DFT results

- TaWS4 (P-6m2): optB88-vdW cell volume per atom 19.1 Å³/atom
- Ge5SiN8 (F-43m): PET-MAD-S 1.6 (machine-learned potential) cell volume per atom 9.6 Å³/atom
- SnSi4CGe4 (R3m), P = 6 GPa: PBE cell volume per atom 19.6 Å³/atom
- zinc-blende InSb (F-43m): TPSS cell volume per atom 36.0 Å³/atom; vs lab value: volume = 34.12 Å³/atom (diffraction)
- NiRu (P4/mmm): PBE cell volume per atom 12.4 Å³/atom
- NbHfO4 (Cmmm): PBE cell volume per atom 12.5 Å³/atom
- CdGeCO (P3m1): r2SCAN cell volume per atom 15.3 Å³/atom
- YTaO4 (Pmn21): r2SCAN cell volume per atom 21.9 Å³/atom; vs lab value: YTaO4 (P2/c): volume = 12.21 Å³/atom (diffraction)
- Ba3In2O5Cl2 (I4/mmm): PBE cell volume per atom 19.7 Å³/atom; vs lab value: volume = 18.64 Å³/atom (diffraction)
- RuPt (P-6m2), -3% biaxial strain in the (11-20) plane: r2SCAN cell volume per atom 14.2 Å³/atom
- ordered Ba0.5Ca0.5RuO3 (P4/mmm): MACE-MPA-0 (machine-learned potential) cell volume per atom 12.8 Å³/atom
- ordered PbZr0.5Ti0.5O3 (Pmm2), +1.5% (001) biaxial strain: SevenNet-0 (machine-learned potential) cell volume per atom 14.4 Å³/atom
- CaPd2As2 (I4/mmm): PET-OMAD-S (machine-learned potential) cell volume per atom 18.6 Å³/atom
- L12 MgAg3: r2SCAN+rVV10 cell volume per atom 17.2 Å³/atom; vs lab value: volume = 17.34 Å³/atom (diffraction)
- ordered In0.5Ga0.5Se (R3m): SevenNet-0+D3(BJ) (machine-learned potential) cell volume per atom 27.2 Å³/atom
- ordered Sn0.5Si0.5C (P3m1), -2.25% (0001) biaxial strain: PBEsol cell volume per atom 12.6 Å³/atom
- CoNi3Si4 (Pm), +4.5% (010) biaxial strain: PBEsol cell volume per atom 11.9 Å³/atom
- ordered Hf1.5Ti0.5AlC (P3m1): r2SCAN cell volume per atom 15.9 Å³/atom
- manganese gallium nitride (Pm-3m), ↑↓↑↓ spin stacking of (111) planes: PBE cell volume per atom 11.0 Å³/atom; vs lab value: Mn3GaN (Pm-3m): volume = 11.85 Å³/atom (diffraction)
- Mg3CO (Cmme), P = 4 GPa: MACE-MPA-0 (machine-learned potential) cell volume per atom 13.4 Å³/atom
- AlB6N7 (Fmm2): PBE+D3(BJ) cell volume per atom 9.4 Å³/atom
- InCuO (C2/c), P = 8 GPa: PBE+D3(BJ) (remark: doubtful: it relaxed to a cell whose proportions differ from the given one's by over 8%) cell volume per atom 15.6 Å³/atom
- Mn3PtNi2Sb3 (P3m1), -2% (0001) biaxial strain: PBEsol cell volume per atom 17.0 Å³/atom
- ordered Sn0.25Si0.5Ge0.25O2 (C2), under uniaxial strain of +3.6% in the [010] direction: r2SCAN cell volume per atom 15.5 Å³/atom
- anhydrous calcium sulfate (F-43m): PET-OMat-S (machine-learned potential) cell volume per atom 25.8 Å³/atom; vs lab value: CaSO4 (Cmcm): volume = 12.73 Å³/atom (diffraction)
- ordered HfSn0.5Si0.5O4 (I-4m2): PET-OMat-S (machine-learned potential) cell volume per atom 12.2 Å³/atom
- W2MoO9 (P4/mmm), P = 6 GPa: MACE-MPA-0 (machine-learned potential) cell volume per atom 14.0 Å³/atom
- HfNbTi2Si4 (Pmmm), +1% (001) biaxial strain: PBEsol cell volume per atom 15.4 Å³/atom
- CuZnO2 (Ima2): revPBE (remark: doubtful) cell volume per atom 12.4 Å³/atom
- SrZn2Ge2 (I4/mmm): r2SCAN cell volume per atom 20.3 Å³/atom
- Fe4Pt3Pd (Cmmm), +1% (010) biaxial strain: EAM (force field) cell volume per atom 13.0 Å³/atom
- strontium dioxide (I4/mmm), P = 4 GPa: PBEsol cell volume per atom 13.1 Å³/atom; vs lab value: SrO2 (I4/mmm) at ambient pressure: volume = 13.76 Å³/atom (diffraction)